We ran PBEsol on Cr$_{3}$Fe$_{3}$Ge$_{2}$ (Amm2) and found that its V/N is 11.6 A^3/atom.
When LuGaYN3 (Imm2) (at 3 GPa) is calculated with PBE, the V/N is 12.6 A^3/atom.
When TiW (Cmmm) ((010) in-plane biaxial strain of +1%) is calculated with EAM (force field), the V/N is 17.0 A^3/atom.
When MnVAsP (P3m1) (at 6 GPa) is calculated with PBEsol, the V/N is 13.0 A^3/atom.
We ran PBE+D3(BJ) on TaNb$_{2}$VO$_{10}$ (Pm) (uniaxial [100] strain of +0.75%) and found that its V/N is 12.4 A^3/atom.
We ran PBEsol on KCl and found that its V/N is 30.2 A^3/atom. When KCl (Fm-3m) is measured, the volume is 30.94 Å³/atom (diffraction).
We ran SevenNet-0 (machine-learned potential) on Co2Ni3Si10 (I4/mmm) (-0.75% biaxial strain in the (001) plane) and found that its V/N is 13.1 A^3/atom.
We ran LDA on Ga$_{3}$AlAs$_{4}$ (P$\bar{4}$m2) and found that its V/N is 22.2 A^3/atom.
When Cd$_{3}$Zn (Pm$\bar{3}$m) is calculated with PBEsol, the V/N is 19.2 A^3/atom.
When CdCo$_{4}$O$_{5}$ (I$\bar{4}$m2) is calculated with PET-OMat-S (machine-learned potential), the V/N is 13.1 A^3/atom.
We ran PBE on Pb$_{3}$Zr$_{2}$SnO$_{9}$ (P4/mmm) (under 4 GPa) and found that its V/N is 14.1 A^3/atom.
When Si$_{5}$C$_{2}$Ge$_{3}$ (I$\bar{4}$m2) is calculated with PBEsol, the V/N is 16.1 A^3/atom.
When TaNbRu$_{5}$Ir (Pmm2) is calculated with PET-OMat-S (machine-learned potential), the V/N is 14.9 A^3/atom.
We ran CHGNet 0.3.0 (machine-learned potential) on GaAs and found that its V/N is 23.7 A^3/atom. As measured, it has a volume of 22.59 Å³/atom (diffraction).
When GaAlAs2 (P3m1) is calculated with PBE, the V/N is 23.6 A^3/atom.
We ran rev-vdW-DF2 on CdGeSb2Se5 (P3m1) (+1% biaxial strain parallel to (0001)) and found that its V/N is 25.5 A^3/atom.